Computed values

formula, symmetry, system, theory, remark, result, expt.
wurtzite BP, -, "(10-10)-oriented surface, 11.0 Å thick film", DFT (PBE), -, calculated band gap E_g 0.5 eV, bulk BP (F-43m): band gap 2.0 eV (298 K)
GaSb, -, "(10-10) slab, about 8 Å thick, with arsenic in place of the outermost antimony", PBE0@PBE, -, electron affinity χ 3.8 eV, -
PdNiGeSi, P21/m, "(010)-oriented surface, 6.9 Å thick film", DFT (PBEsol), -, average DOS within approximately ±0.2 eV of the Fermi level 0.475 states/eV per atom, -
Hf2TiS6, C2/m, "2D slab, N = 2 layers", GLLB-SC, -, reciprocal of the direction-averaged inverse hole effective mass 0.271 mₑ, -
AlCu2InO4, P-3m1, "(11-20) surface, 7.8 Å film", DFT (PBE), -, surface energy γ 0.7 J/m^2, -
gamma′-Cu3Al, -, "(100)-oriented surface, 6.4 Å thick film", EAM (force field), -, surface energy γ 1.2 J/m^2, -
Rb3Bi, P63/mmc, -, DFT-LDA, doubtful, average DOS within approximately ±0.2 eV of the Fermi level 0.103 states/eV per atom, -
WAs2, C2/m, "(100) surface, 12.0 Å film", DFT (PBEsol), doubtful: it includes the strain energy of another functional's geometry, surface energy γ 1.4 J/m^2, -
La2Ti2O7, Cmc21, -, r2SCAN meta-GGA, -, calculated largest spacing between adjacent energy levels near the Fermi level 3.281 eV; calculated HOMO-LUMO gap 3.281 eV, La2Ti2O7 (P21): optical gap 4.0 eV
MgAg3, I4/mmm, "(100)-oriented surface, 8.1 Å thick film", DFT (PBEsol), -, average DOS within approximately ±0.2 eV of the Fermi level 0.321 states/eV per atom, -
MnNiAl, P63/mmc, "(11-20) surface, 8.3 Å film", DFT-LDA, -, average DOS within approximately ±0.2 eV of the Fermi level 0.933 states/eV per atom; DOS spin polarization near E_F -36.49 %; maximum local spin moment 3.332 μB, -
AgGaTe2, I-42d, "(110)-oriented surface, 8.9 Å thick film", DFT (PBEsol), -, mean nearest-neighbour distance 2.621 Å; distance between the top and bottom atomic planes of the slab 7.753 Å; separation of the closest pair of atoms 2.522 Å, -
Cu2Al3, P-3m1, "(10-10)-oriented surface, 7.2 Å thick film", PBE+D3(BJ), "doubtful: the k-mesh, or the interpolation on it, may be too coarse", average DOS within approximately ±0.2 eV of the Fermi level 0.408 states/eV per atom, -
PtSSe, C2/m, "Sb_{S}, 1/12 substitution", PBE+D3(BJ), -, ΔE_sub 0.1 eV, -
WMoSi4, -, "(100) film, about 8 Å thick ({001} on the underlying tetragonal axes), with Al for the outermost Si", DFT-LDA, -, WF 3.5 eV, -
PtPdSi2, Pmn21, "(100)-oriented surface, 7.1 Å thick film", DFT (PBEsol), -, average DOS within approximately ±0.4 eV of the Fermi level 0.413 states/eV per atom, -
InGaZnO4, R3m, "neutral O vacancy (next to 1 Ga and 3 Zn), 28-atom cell", DFT (PBEsol), -, calculated largest spacing between adjacent energy levels near the Fermi level 0.638 eV; calculated HOMO-LUMO gap 0.638 eV, "undoped InGaZnO4 (R-3m): band gap 3.27 eV (powder, optical gap)"
Ga4PAs2Sb, Cm, "(010)-oriented surface, 4.1 Å thick film", DFT (PBE), -, ionisation energy 5.2 eV, -
Ge4Si3C, P3m1, -, optB86b-vdW, -, average DOS within approximately ±0.4 eV of the Fermi level 0.104 states/eV per atom, -
HfZr2N3, I4/mmm, "(001)-oriented surface, 20.6 Å thick film", DFT (PBE), -, mean nearest-neighbour distance 2.252 Å; distance between the top and bottom atomic planes of the slab 18.38 Å; separation of the closest pair of atoms 2.177 Å, -
InY2AlN4, P3m1, "(11-20)-oriented surface, 5.4 Å thick film", DFT (PBEsol), -, mean nearest-neighbour distance 2.026 Å; distance between the top and bottom atomic planes of the slab 3.815 Å; separation of the closest pair of atoms 1.805 Å, -
orthorhombic Cu2GeSe3, -, "(010)-oriented surface, 5.9 Å thick film", DFT-LDA, -, average DOS within approximately ±0.2 eV of the Fermi level 0.268 states/eV per atom, -
InGa3Al2N6, P3m1, "neutral Va_{N} (site 4 of 6), supercell of 36 atoms", DFT (PBE), doubtful, M_tot per cell 0.125 μB; maximum local spin moment 0.016 μB, -
β-GaS, P63/mmc, -, r2SCAN+D3(BJ), -, calculated band gap E_g 1.9 eV, band gap 2.5 eV
Hf3Zr2TiN6, C2/m, -, DFT (PBEsol), -, unit cell dimension a 10.01 Å; b 4.473 Å; lattice constant c 6.341 Å; volumetric mass density 10.48 g/cm3; mean nearest-neighbour distance 2.211 Å; angle between the a and c axes of the conventional cell 108.4 °, -
Al2InGa3Sb6, P31m, "(10-10)-oriented surface, 19.7 Å thick film", HSE06 hybrid DFT, -, electron affinity χ 3.7 eV, -
BiSb, R3m, "(11-20)-oriented surface, 9.0 Å thick film", PBEsol+D3(BJ), -, surface energy γ 0.7 J/m^2, -
AgAl, R-3m, "(11-20)-oriented surface, 8.8 Å thick film", optB88-vdW, -, calculated band gap E_g 0.0 eV, -
Ag3In, C2/m, "Pb substituting for In, 25% Pb", DFT (PBE), -, average DOS within approximately ±0.4 eV of the Fermi level 0.305 states/eV per atom, -
Ruddlesden–Popper Sr3Ti2O7, I4/mmm, "neutral Sr vacancy (12-fold site), 24-atom cell", DFT (PBE), -, mean outward displacement of first-shell atoms from the defect site 0.031 Å; largest host-atom relaxation distance 0.067 Å, -
CoCuSn, P63/mmc, "(11-20)-oriented surface, 8.5 Å thick film", DFT (PBEsol), -, WF 4.6 eV, -
SrAl2Si2, P-3m1, "Ga_{Al}, 1/12 substitution", DFT (PBEsol), -, ΔE_sub 0.2 eV, -